Computed values

When Ta2Nb2Pt5 (space group Immm) is calculated with PET-OMat-S (machine-learned potential), the volume is 16.6 Å³/atom.

As measured, Ge6Mn6Zr (P6/mmm) has a volume of 14.27 Å³/atom (diffraction). We ran r2SCAN on Ge₆Mn₆Zr (space group P6/mmm) and found that its volume is 14.2 Å³/atom.

We ran PET-OMat-S (machine-learned potential) on IrNi₂Pd₃ (space group Amm2) and found that its volume is 13.8 Å³/atom.

We ran r2SCAN on Ba₆SSe₄ (space group C2/m) and found that its volume is 39.2 Å³/atom.